DFT results

## chalcopyrite ZnSiP2 (I-42d), -1.6% (001) biaxial strain
DFT (r2SCAN) results
hole mass (harmonic mean over directions): 0.289 m_e
energy relative to the unstrained cell: 4.702 meV/atom
mean in-plane stress, positive in tension: -2.543 GPa
lab value: unstrained ZnSiP2 (I-42d): hole mass = 0.4 m_e (300 K, Hall effect)

## Cs2AgBiCl6 double perovskite (Fm-3m), -2.25% (001) biaxial strain
DSH results
computed band gap: 3.8 eV
lab value: Cs2AgBiCl6 (Fm-3m): optical gap = 2.5 eV (from a Tauc plot for an indirect gap, at an unstated temperature, by diffuse reflectance, on a single crystal)

## A15 V3Pd
DFT (PBEsol) results
formation energy: -0.2 eV per atom

## C8H4N2Se2 (P2_1/c), lattice parameters set to C8H4N2S2 values
HSE06+D3 results
computed smallest direct gap: 3.667 eV
hole mass (harmonic mean over directions): 2.672 m_e

## BaPb2Sc4O9 (R-3m)
WC results
computed smallest direct gap: 2.099 eV

## Au7Pd2In2 (Immm)
optB88-vdW results
remark: doubtful: it includes the strain energy of another functional's geometry
formation energy: -0.1 eV per atom

## MnFe2Pt2Co5 (P4mm)
r²SCAN+rVV10 results
remark: doubtful: it includes the strain energy of another functional's geometry
formation energy: -0.1 eV per atom

## NaLi2CrO4 (I-42m), at 7.5 GPa
DFT (r2SCAN) results
volume: 10 Å³ per atom